DFT results

pyrite PtP₂, +3% equibiaxial strain in (001)
functional: HSE06@PBE
remark: doubtful: the step to a band edge, which was taken from another method's bands, may not hold here
theoretical electronic band gap: 1.39 eV

tetragonal ordered CdSe₀.₅Te₀.₅ (P-4m2)
functional: HSE06@PBE
theoretical electronic band gap: 1.21 eV

AlB2N3 (R-3c)
functional: SCAN
theoretical electronic band gap: 3.35 eV

tetragonal Sn₂PbBaO₆ (P4/mmm), -1.6% equibiaxial strain in (001)
functional: HSE06@PBE
theoretical electronic band gap: 2.62 eV

monoclinic InAuCl₄ (C2/m), pressure: 1 GPa
functional: HSE06 hybrid DFT
theoretical electronic band gap: 2.24 eV

In2AlAsSb2 (F222)
functional: DFT-LDA
theoretical electronic band gap: 0.00 eV

hexagonal La2O3 (P-3m1)
functional: r2SCAN meta-GGA
theoretical electronic band gap: 4.28 eV
observed: band gap = 6.0 eV (indirect, approximate)

tetragonal TiSi₃O₈ (P-4m2), ordered, space group P-4m2
functional: HSE06 hybrid DFT
theoretical electronic band gap: 6.03 eV

orthorhombic ZnSn₃O₄ (Pmm2)
functional: PBE+D3
theoretical electronic band gap: 0.73 eV

tetragonal PbLi₄Se₂I₂ (P4/mmm), +1.2% uniaxial deformation along [100]
functional: HSE06@PBE
theoretical electronic band gap: 1.38 eV

monoclinic Bi₃SbSe₃Te₃ (Cm)
functional: PBE0
theoretical electronic band gap: 0.95 eV

SnZr2GeO8 (Pmm2)
functional: SCAN
theoretical electronic band gap: 1.37 eV

tetragonal CsO2 (I4/mmm), -3.6% biaxial strain in the (001) plane
functional: rVV10
theoretical electronic band gap: 0.00 eV

cubic BiRb₃, -0.8% uniaxial deformation along [110]
functional: RPBE
theoretical electronic band gap: 0.00 eV

tetragonal ZnNaP (P4/nmm), +1.5% uniaxial deformation along [001]
functional: PBE+D3
theoretical electronic band gap: 1.04 eV

orthorhombic NiCoHfY (Pmc2₁), +2.4% uniaxial deformation along [100]
functional: SCAN
theoretical electronic band gap: 0.00 eV

gamma-SnCu₃ (Fm-3m)
functional: DFT (PBE)
theoretical electronic band gap: 0.00 eV
observed: SnCu3 (phase not stated): band gap = 0 eV (a metal, no gap)

monoclinic CdLi₂GeO₄ (C2/m)
functional: GW (G₀W₀@PBEsol)
theoretical electronic band gap: 3.73 eV

cubic ZrSrO₃
functional: GW (G₀W₀@PBE)
theoretical electronic band gap: 4.92 eV

CdZn5O6 (Pmm2), +2.4% biaxial strain in the (001) plane, other dimensions held
functional: DFT (PBEsol)
theoretical electronic band gap: 0.37 eV

tetragonal GaIn₂Cu₃Se₆ (P-4m2)
functional: revPBE+D3(BJ)
theoretical electronic band gap: 0.00 eV

orthorhombic MgPbBr₂I₂ (Pmm2), constrained to the CdMgBr₂I₂ lattice
functional: HSE06@PBE
theoretical electronic band gap: 2.74 eV

Ba2BiTaO6 (R-3), +2.4% biaxial strain in the (10-10) plane
functional: HSE06@PBE
remark: doubtful: the cells may differ in a second way, such as a distortion that only some of them made, so their differences needn't come from the stated change
theoretical electronic band gap: 3.51 eV
observed: Ba2BiTaO6 (R-3): band gap = 3.2 eV (film, 40 nm, optical absorption)

PbGeTi2O6 (P4/mmm), at 5 GPa
functional: TPSS
theoretical electronic band gap: 1.82 eV

tetragonal PbLi₂NAs (P4/mmm), -0.5% equibiaxial strain in (001)
functional: DFT-LDA
theoretical electronic band gap: 0.00 eV

SnWO5 (Amm2), +2% biaxial strain in the (010) plane
functional: DFT (PBEsol)
theoretical electronic band gap: 0.00 eV

orthorhombic ordered Sn₀.₇₅Ge₀.₂₅O₂ (Cmmm), +2% uniaxial deformation along [010]
functional: DFT (PBEsol)
theoretical electronic band gap: 0.76 eV

hexagonal CrMo₂TaN₄ (P-6m2)
functional: DFT (PBEsol)
theoretical electronic band gap: 0.00 eV

hexagonal InTaS₂ (P6₃/mmc)
functional: TPSS
theoretical electronic band gap: 0.00 eV

ZrS2 (P42/nmc)
functional: HSE06 hybrid DFT
theoretical electronic band gap: 1.62 eV
observed: ZrS2 (1T octahedral layered, P-3m1): band gap = 1.68 eV

tetragonal Ti₂CO₂ (I-4m2), +3% uniaxial deformation along [100]
functional: HSE06 hybrid DFT
theoretical electronic band gap: 1.82 eV

trigonal TaPbAsO₆ (P312)
functional: DFT (PBE)
theoretical electronic band gap: 1.49 eV